| formula | symmetry | system | method | remark | result | measured |
|---|---|---|---|---|---|---|
| TiSn3S8 | R-3m | Bi substituting for Sn, 1 in 6 | LDA | - | calculated widest DOS gap near the Fermi level E$_{F}$ 0.227 eV; calculated HOMO-LUMO gap 0.000 eV | - |
| cubic ordered Mg$_{0.75}$Zn$_{0.25}$Te | P$\bar{4}$3m, cubic | Ag atom occupying a Mg lattice site, substituted fraction x = 1/12 | PBE | doubtful | net spin magnetic moment per cell 0.190 Bohr magnetons; largest local magnetic moment (spin contribution) 0.018 Bohr magnetons | - |
| tetragonal MoGeSi | I4mm, tetragonal | neutral Ge on the Si site, supercell of 27 atoms | PBEsol | - | average outward movement of the atoms coordinating the defect site 0.019 Å; maximum host-atom displacement 0.024 Å | - |
| TiTaN2 | P-3m1 | (10-10) surface, 5.1 Å film | PBE | - | DOS near E$_{F}$ (about ±0.2 eV) 0.689 states/eV per atom | - |
| sinoite (disilicon dinitride oxide) | - | (110) slab, 4.7 Å thick film | PBEsol | - | mean distance to the closest neighbouring atom 1.636 Å; height difference between the highest and lowest nuclei in the film 3.083 Å; shortest interatomic contact 1.606 Å | - |
| rhombohedral PbSnTe$_{2}$ | R$\bar{3}$m, rhombohedral | (11$\bar{2}$0) slab, 4.6 Å thick film | PBE | - | conduction band minimum below the vacuum level 3.69 eV | - |
| B2 PtAl | - | (110) slab, 13.0 Å thick film | PBEsol | - | DOS near E$_{F}$ (about ±0.2 eV) 0.354 states/eV per atom | - |
| monoclinic BaSiN$_{2}$ | P2$_{1}$/c, monoclinic | C atom occupying a N lattice site (4-fold site), substituted fraction x = 1/16 | RPBE | - | net spin magnetic moment per cell 1 Bohr magnetons; largest local magnetic moment (spin contribution) 0.484 Bohr magnetons | - |
| Cu3Al | Pmmn | (001) surface, 9.0 Å film | PBE | - | DOS near E$_{F}$ (about ±0.2 eV) 0.313 states/eV per atom | - |
| trigonal Ga$_{2}$AlN$_{3}$ | P3m1, trigonal | - | r2SCAN | - | calculated widest DOS gap near the Fermi level E$_{F}$ 2.595 eV; calculated HOMO-LUMO gap 2.595 eV | Ga2AlN3 (alloy, P63mc): band gap 4.09 eV (film, photoluminescence peak) |
| cubic cobalt antimony sulfide | P2$_{1}$3, cubic | - | HSE06 | - | calculated minimum direct band gap 1.444 eV | CoSbS (pararammelsbergite type, Pbca): band gap 0.5 eV (thermal gap, from data above 600 K, resistivity vs temperature) |
| tetragonal ordered W$_{0.5}$Mo$_{0.5}$Ge$_{0.5}$Si$_{1.5}$ | P4mm, tetragonal | Pb atom occupying a Ge lattice site, substituted fraction x = 1/4 | PBE | - | length of lattice vector a 3.277 Å; unit cell dimension c 8.122 Å; mean dopant–neighbour distance over the 10 closest atoms 2.800 Å; relative change in volume per atom 3.251 % | - |